alpha-B2O3 (P3121)
functional: DFT-r2SCAN
average volume per atom: 9.1 Å3/atom
experimental value: volume = 9.05 Å³/atom (diffraction)

Al6As4O15 (P-1)
functional: DFT-r2SCAN
average volume per atom: 12.9 Å3/atom

NaLi3Ag2BiSb (P-4m2)
functional: DFT-r2SCAN
average volume per atom: 19.8 Å3/atom

HfTiO4 (hafnium titanate) (Pnc2)
functional: DFT-r2SCAN
average volume per atom: 11.3 Å3/atom

AuS (gold monosulfide) (Cccm)
functional: DFT-r2SCAN
average volume per atom: 29.4 Å3/atom

Bi2FeScO6 (P21)
functional: r2SCAN+U
average volume per atom: 13.1 Å3/atom

Fe2AlSi (Fm-3m)
functional: DFT-r2SCAN
average volume per atom: 10.7 Å3/atom

Cu2MgO4 (I41/amd)
functional: r2SCAN+U
average volume per atom: 11.2 Å3/atom

LiCa4GaAs4 (P21)
functional: DFT-HSE06
average volume per atom: 24.2 Å3/atom

TlBiSb (P-6m2)
functional: r2SCAN+rVV10
average volume per atom: 30.0 Å3/atom

Sc3ZrAu4 (Im-3m)
functional: DFT-r2SCAN
average volume per atom: 19.6 Å3/atom

CoNiBe2 (Pmc21)
functional: DFT-r2SCAN
average volume per atom: 9.0 Å3/atom

Tl2Ti2O5 (C2/m)
functional: DFT-r2SCAN
average volume per atom: 16.2 Å3/atom

Ti3WO (P4/mmm)
functional: DFT-r2SCAN
average volume per atom: 13.9 Å3/atom

ZrOSe (P213)
functional: DFT-r2SCAN
average volume per atom: 16.6 Å3/atom

BiCl3 (bismuth trichloride) (C2/m)
functional: DFT-r2SCAN
average volume per atom: 33.5 Å3/atom
experimental value: BiCl3 (Pna21): volume = 27.58 Å³/atom (diffraction)